GGA-PBEsol run on Heusler InMgNi2 finished: bulk modulus = 122 GPa
GGA-PBE run on YCu (space group Pm-3m), at 1 GPa finished: density of states within about 0.2 eV of the Fermi level = 0.578 states/eV per atom, mean Fermi velocity = 5.903 10⁵ m/s
r²SCAN run on CsCl-type RuTa finished: density = 14.86 g/cm³, mean distance to the nearest neighbour = 2.735 Å, lattice constant a = 3.159 Å, shortest distance from Ru to another atom = 2.735 Å [measured: a = 3.187 Å (diffraction); RuTa (L1_0, P4/mmm): density = 14.83 g/cm³]
DFT-LDA run on cadmium metastannate (CdSnO3) (space group Cm, no. 8) finished: volume = 12 Å³ per atom